At the PET-MAD-S 1.6 (machine-learned potential) level, wurtzite ZnO (P63mc) (+0.5% uniaxial strain along [11-20]) shows an atomic volume of 11.8 Å3/atom. Measurements on unstrained ZnO (P63mc) find a volume of 11.80 Å³/atom (diffraction).
According to DFT-PBEsol, hcp iridium (at 20 GPa) has an atomic volume of 13.5 Å3/atom. Experiment gives Ir (Fm-3m) at ambient pressure a volume of 14.15 Å³/atom (diffraction).
At the PET-OMat-S (machine-learned potential) level, rock-salt sodium hydride (-1% biaxial strain in the (001) plane) shows an atomic volume of 13.9 Å3/atom. As measured, unstrained NaH (Fm-3m) has a volume of 14.53 Å³/atom (diffraction).
According to DFT-PBE, orthorhombic ordered Ba0.5Sr0.5TiO3 (Amm2) has an atomic volume of 12.9 Å3/atom.
At the MACE-MPA-0 (machine-learned potential) level, TiIn3O6 (R3) shows an atomic volume of 12.6 Å3/atom.
According to GFN1-xTB (tight binding), rhombohedral Ga6AlP2As5 (R3m) has an atomic volume of 23.2 Å3/atom.
According to PET-OMat-S (machine-learned potential), rhombohedral lithium iron nickel oxide Li2FeNi3O8 (R-3m) (-1.5% uniaxial strain along [0001]) has an atomic volume of 9.7 Å3/atom.
At the DFT-r2SCAN level, orthorhombic Au4AgIn2Sn intermetallic (Pmm2) (-2.25% uniaxial strain along [100]) shows an atomic volume of 20.6 Å3/atom.
According to DFT-PBE, tetragonal lanthanum iron titanium oxide La2FeTiO6 (P4/mmm) (at 6 GPa) has an atomic volume of 11.8 Å3/atom.
According to SevenNet-l3i5 (machine-learned potential), monoclinic ordered Sn0.25Ge0.75O2 (C2/m) has an atomic volume of 10.4 Å3/atom.
According to PBE+D3(BJ), rhombohedral CuAlAsCl (R3m) has an atomic volume of 17.3 Å3/atom.
According to PBE+D3(BJ), rhombohedral AuBiAsBr (R3m) (+0.8% uniaxial strain along [1-100]) has an atomic volume of 27.0 Å3/atom.
At the DFT (LDA) level, PbGe3 (Cmcm) shows an atomic volume of 26.8 Å3/atom.
According to r²SCAN+rVV10+SOC, trigonal S (sulfur) (P3121) (at 1.5 GPa) has an atomic volume of 22.3 Å3/atom. When S (Fddd) at ambient pressure is measured, the volume is 25.32 Å³/atom (diffraction).
At the DFT (LDA) level, trigonal ordered GaTe0.25Se0.25S0.5 (P3m1) shows an atomic volume of 23.1 Å3/atom.
According to PBE+D3, rhombohedral ordered InTe0.5Se0.5 (R3m) has an atomic volume of 33.4 Å3/atom.